Within Boltzmann equation in r²SCAN+U, P2-NaCoO2 [P63/mmc] (temperature: 300) is found to have a mean lattice thermal conductivity at 300 K by the Boltzmann equation in r2SCAN+U of 40.00 W/(m K) and a share of the lattice thermal conductivity that is tunnelling between modes at 300 K by the Boltzmann equation in r2SCAN+U of 0.0 %. Experimentally, NaCoO2 (R-3m) has a thermal conductivity of 37 W/(m K) (in the basal plane, 300 K).